DFT results

| crystal | symmetry | experiment | theory | bulk modulus B_0 [GPa] |
|---|---|---|---|---|
| Ti3SiC2 | P63/mmc | bulk modulus 185.6 GPa (polycrystal, 298 K, resonant ultrasound spectroscopy) | DFT-PBEsol | 197 |
| AlC3Ta4 MAX phase | - | bulk modulus 261 GPa (powder, anvil cell compression) | PBEsol, Reuss's bound at 300 K, on the crystal relaxed again in that | 242 |